BiCo2O6 in P-31m | r2SCAN, from the Fermi surface | average plasma frequency 2.09 eV
Sc3NiAl3Ge2 in P-62m | Meep, on r2SCAN | wire-grid polarizer extinction ratio at 365 nm 37.4 dB | optical transmission through the wire-grid polarizer (WGP) at 365 nm 64 %
Sc4Ni2In5 in P2/m | r2SCAN | E_form -0.5 eV/atom
SrMg2As2(0001) surface in P-3m1 | r2SCAN | surface energy σ 0.7 J m-2
CsK2SnTe3 in P2_1/c | HSE06 | calculated band-gap energy 1.9 eV
NiRhTeO6 in P4_2nm, temperature: 300 | Boltzmann equation in PET-OMat, on a structure that the potential relaxed and DFT didn't | average phonon linewidth as a percentage of frequency at 300 K from a BTE calculation with a machine learning potential (MLP) 0.97 % | proportion of lattice thermal conductivity due to interband phonon tunnelling at 300 K (Boltzmann transport, machine-learned interatomic potential) 1.71 % | 4ph share of the total scattering rate of heat-carrying phonons at 300 K (phonon BTE with an ML potential) 10.8 % | MFP below which phonons contribute 50% of κ_lat at 300 K (ML potential, BTE) 62.2 nm
ThAgSn2 in P4/mmm, (111) surface | r2SCAN | surface energy σ 0.8 J m-2
HfAs2 in Pnma | vdW-DF-cx | theoretical density 9.87 g/cm³ | energy relative to competing phases -41 meV atom⁻¹ | total density of states (TDOS) at E_F 0.10 per eV per atom
Li2IrGa(111) surface in F-43m | r2SCAN | surface energy σ 0.9 J m-2
Ca3Co4Ge4 in I-43m | r2SCAN | E_form -0.4 eV/atom
RbZnScTe3 in Cmcm | HSE06 | calculated minimum direct energy gap 1.73 eV
SrTa2O6 in Pnma | r2SCANh | V/N 13 Å³/atom [experiment: volume = 13.12 Å³/atom (diffraction)]
Mg2ZnTe3(33-1) surface in Cc | r2SCAN+rVV10 | surface energy σ 0.5 J m-2
CoSn(PO4)2 in P2_1/m | r2SCAN+U | theoretical density 4.28 g/cm³ | energy relative to competing phases 34 meV atom⁻¹
Cr3AlB4 in Pmmm | r2SCAN | G 194 GPa | E-modulus 451 GPa
cubic BaSnO3 in Pm-3m | r2SCAN+rVV10 | magnetization M 0.0 Bohr magnetons per atom
Y5GaS4 in I4/m | r2SCAN | magnetization M 0.0 Bohr magnetons per atom
Ra2Mn(OH)6 in P2_1/c | r2SCAN+U, with HSE06's ε∞ | static k value 15
Mg3SeS2 in P-3m1 | r2SCAN+rVV10 | calculated Kane energy E_P of the lowest direct interband transition 0.40 eV
K2CuNbSe4 in Fddd | HSEsol | E_form -1.1 eV/atom
NaCuZrS3 in Cmcm | r2SCAN | theoretical density 3.87 g/cm³ | energy relative to competing phases -17 meV atom⁻¹ | cohesion energy 4.67 eV/atom
InGaTe in P3m1 | r2SCAN | E_form -0.2 eV/atom
Bi2Se in P-3m1 | r2SCAN+D4 | mean interband contribution to Im ε between 800 and 2500 nm 23.7
FeZn3 in Pm-3m | r2SCAN | site magnetic moment (max.) 2.55 μ_B | μ_0M 0.50 T | abs(P(E_F)) 26 % | energy by which FM order is favored over the best competing order 39 meV per magnetic atom